Computed values

rhombohedral Al<sub>2</sub>Ga<sub>2</sub>B<sub>3</sub>As<sub>7</sub> [R3m] was studied in HSE06, where its theoretical smallest direct gap equals 0.949 eV.

Within vdW-DF-cx, TiMo2SiN2 [P4mm] is found to have a DOS within ~0.2 eV of E<sub>F</sub> of 0.891 states/eV per atom.

BaLaFeNbO6 [I-4] was studied in MACE-MPA-0 (machine-learned potential), where its lowest ω<sub>opt</sub>(Γ) (< 0 if imaginary) equals -110.3 cm^-1.

rhombohedral Mo<sub>12</sub>NbTa [R-3] was studied in r2SCAN, where its a-axis lattice constant equals 11.85 Å, its unit-cell parameter c equals 5.503 Å, its mass per unit volume equals 10.61 g/cc, its average distance from each atom to its closest neighbor equals 2.721 Å, its minimum first-shell coordination distance d<sub>min</sub> of Ta equals 2.751 Å and its largest Ta–ligand distance in the first coordination shell equals 2.764 Å.

hexagonal InCuPd [P-6m2] was studied in r2SCAN, where its mass per unit volume equals 9.906 g/cc, its average distance from each atom to its closest neighbor equals 2.605 Å, its a-axis lattice constant equals 4.485 Å, its unit-cell parameter c equals 10.96 Å and its Pd-site bond distance averaged over the first neighbor shell equals 2.873 Å.

trigonal antimony(III) iodide [P-31m] was studied in r²SCAN+rVV10, where its a-axis lattice constant equals 7.403 Å, its unit-cell parameter c equals 6.956 Å, its mass per unit volume equals 5.054 g/cc and its average distance from each atom to its closest neighbor equals 3.031 Å. As measured, SbI3 (hexagonal, R-3) has a density of 4.917 g/cm³ (290 K).

Within r²SCAN+D3(BJ), monoclinic Mo<sub>3</sub>WSSe<sub>7</sub> [Pm] is found to have an a-axis lattice constant of 5.688 Å, a unit-cell parameter b of 3.285 Å, a unit-cell parameter c of 12.96 Å, a mass per unit volume of 7.247 g/cc, an average distance from each atom to its closest neighbor of 2.494 Å and a lattice angle β of the conventional cell of 90.02 °.

L12 Pd<sub>3</sub>Cr (+1.6% equibiaxial strain in (001), other strain components zero) was studied in HSE06, where its theoretical energy gap equals 0.0 eV.

cubic PbCd<sub>2</sub> [Fm-3m] was studied in r2SCAN, where its DOS within ~0.2 eV of E<sub>F</sub> equals 0.293 states/eV per atom and its mean Fermi velocity ⟨v<sub>F</sub>⟩ equals 10.05 10⁵ m/s.

Within HSE06, tetragonal perovskite strontium tin oxide is found to have a conduction-band effective mass of 0.29 m0.

cubic germanium(II) telluride [Fm-3m] was studied in r2SCAN, where its median optical transition energy E<sub>med</sub> equals 1.233 eV.

PtPdSb4 [P4/mmm] was studied in PET-OMat-S (machine-learned potential), where its C<sub>44</sub> equals 9.45 GPa, its Hill-averaged Poisson ratio equals 0.426, its longitudinal sound velocity v<sub>l</sub> (polycrystalline) equals 3.683 km s⁻¹, its aggregate shear-wave velocity V<sub>S</sub> equals 1.322 km s⁻¹ and its θ<sub>D</sub>^el equals 154.3 K.

Within PBEsol, trigonal Ru<sub>2</sub>SrBaO<sub>6</sub> [P3m1] is found to have an average volume per atom of 14 A^3/atom.

orthorhombic Mn<sub>2</sub>TiB<sub>4</sub> [Immm] was studied in PET-OMat-S (machine-learned potential), where its incompressibility equals 264 GPa.

rhombohedral VGaMn<sub>3</sub>Se<sub>8</sub> [R3m] (+1% equibiaxial strain in (0001), other strain components zero) was studied in PBEsol (remark: doubtful), where its DOS within ~0.4 eV of E<sub>F</sub> equals 0.500 states/eV per atom, its spin polarisation of the electronic states near the Fermi level equals -17.00 %, its highest spin magnetic moment among all atomic sites equals 2.421 μB, its strain energy equals 1.055 meV atom⁻¹ and its avg. in-plane stress (+ = tension) equals 1.038 GPa.

orthorhombic SnGe<sub>2</sub>SiO<sub>8</sub> [Cmmm] was studied in PBEsol, where its incompressibility equals 229 GPa.

monoclinic W<sub>2</sub>V<sub>2</sub>C<sub>3</sub> [C2/m] (constrained to the V<sub>2</sub>Cr<sub>2</sub>C<sub>3</sub> lattice) was studied in AM05, where its DOS within ~0.2 eV of E<sub>F</sub> equals 0.501 states/eV per atom.

2H-tantalum disulphide [P6<sub>3</sub>/mmc] ((0001)-plane biaxial strain: +1%) was studied in r²SCAN+D3(BJ)-ATM, where its DOS within ~0.2 eV of E<sub>F</sub> equals 0.791 states/eV per atom, its strain energy equals 3.556 meV atom⁻¹ and its avg. in-plane stress (+ = tension) equals 2.708 GPa.

Within MACE-MPA-0 (machine-learned potential), orthorhombic BiTaTi<sub>2</sub>Zr<sub>4</sub> [Amm2] (remark: without LO-TO splitting) is found to have an ω<sub>max</sub>(Γ) of 177 cm^-1.

Within MS2, beta-molybdenum digermanide ((100)-plane biaxial strain: -1.2%) is found to have a theoretical energy gap of 0.0 eV. When unstrained MoGe2 (phase not stated) is measured, the band gap is 0 eV (metallic, no gap).

Within HSE06, ScTiN2 [P4/mmm] (on the lattice of ScZrN2) is found to have a theoretical energy gap of 0.0 eV.

cubic CoTi [Pm-3m] was studied in BEEF-vdW (remark: doubtful), where its magnetic moment per atom equals 0.4 μ_B/atom.

C4H5N3O5 [P-1] was studied in HISS, where its theoretical energy gap equals 4.0 eV.

trigonal Pt<sub>5</sub>NiRh<sub>4</sub> [P3m1] was studied in PET-OMat-S (machine-learned potential), where its average volume per atom equals 15 A^3/atom.

Within PBEsol, tetragonal Ga<sub>2</sub>Pt<sub>4</sub>FeMn [P4/mmm] is found to have an average volume per atom of 14 A^3/atom.

Within r2SCAN, cubic AlRuNbMg [F-43m] is found to have a lowest ω<sub>opt</sub>(Γ) (< 0 if imaginary) of 189.6 cm^-1.

Within PBEsol, orthorhombic VPSe [Immm] ((001)-plane biaxial strain: +0.75%) is found to have an average volume per atom of 15 A^3/atom.

Within r2SCAN, cubic In<sub>4</sub>Au<sub>9</sub> [P-43m] (+3% equibiaxial strain in (001), other strain components zero) is found to have an average distance from each atom to its closest neighbor of 2.846 Å, a minimum first-shell coordination distance d<sub>min</sub> of In of 2.803 Å and a largest In–ligand distance in the first coordination shell of 3.338 Å.

W3MoSe8 [P-6m2] was studied in rev-vdW-DF2, where its heat of formation equals -0.6 eV atom⁻¹.

cubic PtHfSr<sub>2</sub>O<sub>6</sub> [Fm-3m] was studied in MACE-MPA-0 (machine-learned potential), where its Voigt–Reuss–Hill shear modulus equals 79.16 GPa, its aggregate Young's modulus Y (VRH) equals 204.3 GPa, its C<sub>11</sub> equals 316.8 GPa, its C<sub>12</sub> equals 85.33 GPa, its C<sub>44</sub> equals 61.13 GPa and its Hill-averaged Poisson ratio equals 0.290.

triclinic C<sub>18</sub>H<sub>4</sub>F<sub>4</sub>N<sub>4</sub>S<sub>4</sub> [P-1] (at 3 GPa) was studied in mTASK, where its theoretical energy gap equals 1.4 eV.

Within r2SCAN, LiNbO3-type MnTiO<sub>3</sub> (at 5 GPa) is found to have an average volume per atom of 10 A^3/atom. In experiments on MnTiO3 (R-3) at ambient pressure, the volume is 10.89 Å³/atom (diffraction).